a (100)-oriented Ga2Ta4N surface in Pbam (d_slab = 10.8 Å) was studied in HSEsol+SOC, where its calculated band gap equals 0.00 eV. The (100) surface of Nb4N5 in I4/m (6.8 Å film) was studied in HISS+SOC, where its calculated band gap equals 0.00 eV. NiCd3 in Pm-3m was studied in DFT (r2SCAN), where its calculated band gap equals 0.00 eV. HfZr3Se8 in R-3m was studied in HSE06+D3(BJ), where its calculated band gap equals 0.61 eV. The (110) surface of Y2RuCo in Fm-3m (9.4 Å film) was studied in HSE12s, where its calculated band gap equals 0.00 eV. Within hybrid DFT (HSE06), MgSbSe2Br in C2/m is found to have a calculated band gap of 2.22 eV. Within HSE12s, a (101) film of Zr5Ga3 (about 7 Å thick, with Si for the outermost Ga) is found to have a calculated band gap of 0.00 eV. a (100)-oriented IrBaGe surface in P4/nmm (d_slab = 6.3 Å) was studied in hybrid DFT (HSE06), where its calculated band gap equals 0.00 eV. Within hybrid DFT (HSE06), a (100)-oriented CuV3 surface in Cmmm (d_slab = 9.2 Å) is found to have a calculated band gap of 0.00 eV. TiLi2TeO6 in R3 was studied in hybrid DFT (HSE06), where its calculated band gap equals 4.63 eV. Experiment gives TiLi2TeO6 (Pnn2) a band gap of 3.67 eV. Within DFT (r2SCAN), a (001)-oriented SC16 gallium arsenide surface in Pa-3 (d_slab = 3.5 Å) is found to have a calculated band gap of 1.93 eV. Experimentally, bulk GaAs (phase not stated) has a band gap of 1.42 eV (crystalline material). a (10-10)-oriented In3CuPd2La3 surface in P-62m (d_slab = 13.2 Å) was studied in DFT (PBEsol), where its calculated band gap equals 0.00 eV. a (10-10)-oriented Al6Zn3La2 surface in P-62m (d_slab = 20.1 Å) was studied in r2SCAN+SOC, where its calculated band gap equals 0.00 eV. Within r2SCAN+SOC, RhRuCaC2 in I-4m2 is found to have a calculated band gap of 0.00 eV. Within sX-LDA, a (11-20)-oriented Al4ZnAs4Se surface in R3m (d_slab = 6.0 Å) is found to have a calculated band gap of 0.77 eV. Within evGW0@r2SCAN, Mg2HfGeO6 in R3 is found to have a calculated band gap of 6.83 eV. Within DFT (PBEsol), Mo2ZnMgO8 in P2 is found to have a calculated band gap of 2.37 eV. a (110)-oriented HC2N3 surface in Cmc2_1 (d_slab = 3.9 Å) was studied in HSE12s, where its calculated band gap equals 4.17 eV. Within vdW-DF2, Ba2Sr2SnS5 in Cm is found to have a calculated band gap of 1.92 eV. A film with its surfaces parallel to the (110) planes of CuAuYMg (approximately 7 Å thick) was studied in HISS+SOC, where its calculated band gap equals 0.00 eV. a (101)-oriented ordered Ta0.8Nb0.2Mo surface in P4/mmm (d_slab = 9.4 Å) was studied in hybrid DFT (HSE06), where its calculated band gap equals 0.00 eV. ScBiS2 in C2/c was studied in BEEF-vdW, where its calculated band gap equals 0.00 eV. Within hybrid DFT (HSE06), a (101)-oriented ZnRuSrP surface in P4/nmm (d_slab = 11.1 Å) is found to have a calculated band gap of 0.00 eV. a (001)-oriented NiRh4 surface in Immm (d_slab = 13.2 Å) was studied in MS0, where its calculated band gap equals 0.00 eV.